Simulation summary

Q: What does r²SCAN+rVV10, averaged at 300 K give for anti-Ruddlesden–Popper Ba4As2O (I4/mmm)?
A: The average effective mass of holes is 0.45 m_0.

Task: estimate the a calculation of effective masses (r²SCAN on HSE06's structure, without spin-orbit coupling) result for orthorhombic lanthanum tantalate.
Answer: average effective mass of holes 3.59 m_0, electron density-of-states effective mass 3.35 m_0, minimum directional electron effective mass 0.89 m_0, maximum directional electron effective mass 2.87 m_0, splitting between the lowest and next conduction bands at the conduction band minimum 0.14 eV and DOS effective mass m_d* for holes 10.14 m_0

Task: estimate the r²SCAN+rVV10, averaged at 300 K result for orthorhombic LaLiSiS4 (Ama2).
Answer: average effective mass of holes 1.35 m_0

Q: What does r²SCAN+rVV10, averaged at 300 K give for monoclinic HfTl2S3 (P2_1/m)?
A: The average effective mass of holes is 0.42 m_0.

Q: What does r²SCAN+rVV10, averaged at 300 K give for NbS3-I (P-1)?
A: The average effective mass of holes is 2.08 m_0.

Q: What does r²SCAN, averaged at 300 K give for tetragonal silicon disulfide?
A: The average effective mass of holes is 1.39 m_0.

Q: What does r²SCAN+rVV10, averaged at 300 K give for rhombohedral NbHSe2 (R3m)?
A: The average effective mass of holes is 1.05 m_0.

Task: estimate the r²SCAN+D4, averaged at 300 K result for rhombohedral germanium diiodide (R-3m).
Answer: average effective mass of holes 1.20 m_0

Q: What does r²SCAN, averaged at 300 K give for orthorhombic zinc gallate (Imma)?
A: The average effective mass of holes is 2.35 m_0.

Q: What does a calculation of effective masses (r²SCAN on HSE06's structure, without spin-orbit coupling) give for cubic Sc2ZnS4 (Fd-3m)?
A: The average effective mass of holes is 0.80 m_0, the electron density-of-states effective mass is 0.31 m_0, the minimum directional electron effective mass is 0.32 m_0, the maximum directional electron effective mass is 0.32 m_0, the splitting between the lowest and next conduction bands at the conduction band minimum is 0.94 eV and the DOS effective mass m_d* for holes is 1.88 m_0.

Task: estimate the r²SCAN+rVV10, averaged at 300 K result for SrSn3Se4 (R3m).
Answer: average effective mass of holes 0.10 m_0

Q: What does r²SCAN, averaged at 300 K give for α-tin selenide?
A: The average effective mass of holes is 0.28 m_0.
In the lab, SnSe (Pnma) shows a hole mass of 0.35 m_e (photoemission).

Task: estimate the r²SCAN, averaged at 300 K result for PbV2O6 (P-3).
Answer: average effective mass of holes 1.35 m_0

Q: What does r²SCAN+D4, averaged at 300 K give for rhombohedral IrTe6Cl3 (R-3c)?
A: The average effective mass of holes is 0.73 m_0.

Q: What does r²SCAN, averaged at 300 K give for monoclinic NaSbSe2 (C2/c)?
A: The average effective mass of holes is 0.37 m_0.

Q: What does a calculation of effective masses (r²SCAN on HSE06's structure, without spin-orbit coupling) give for tetragonal Mg6SbAsN2 (P4/mmm)?
A: The average effective mass of holes is 0.31 m_0, the electron density-of-states effective mass is 0.57 m_0, the minimum directional electron effective mass is 0.26 m_0, the maximum directional electron effective mass is 0.27 m_0, the splitting between the lowest and next conduction bands at the conduction band minimum is 0.00 eV and the DOS effective mass m_d* for holes is 0.47 m_0.

Q: What does r²SCAN+rVV10, averaged at 300 K give for triclinic Re2MoSe4 (P-1)?
A: The average effective mass of holes is 1.25 m_0.

Task: estimate the a calculation of effective masses (r²SCAN on HSE06's structure, without spin-orbit coupling) result for Mg2ZnP2 (P3m1).
Answer: average effective mass of holes 0.45 m_0, electron density-of-states effective mass 1.00 m_0, minimum directional electron effective mass 0.27 m_0, maximum directional electron effective mass 0.30 m_0, splitting between the lowest and next conduction bands at the conduction band minimum 1.22 eV and DOS effective mass m_d* for holes 0.75 m_0

Task: estimate the r²SCAN, averaged at 300 K result for cubic cesium lead iodide.
Answer: average effective mass of holes 0.172 m_0

Task: estimate the r²SCAN, averaged at 300 K result for orthorhombic SnSrAg2S4 (I222).
Answer: average effective mass of holes 0.457 m_0

Q: What does r²SCAN+rVV10, averaged at 300 K give for monoclinic CuSe2Br (P2_1/c)?
A: The average effective mass of holes is 1.60 m_0.

Q: What does r²SCAN+rVV10, averaged at 300 K give for monoclinic FeKSe2 (C2/c)?
A: The average effective mass of holes is 1.12 m_0.

Task: estimate the r²SCAN+rVV10, averaged at 300 K result for tetragonal double perovskite AuAgCs2Cl6.
Answer: average effective mass of holes 0.49 m_0

Q: What does r²SCAN+rVV10, averaged at 300 K give for orthorhombic HfGeTe4 (Cmc2_1)?
A: The average effective mass of holes is 0.46 m_0.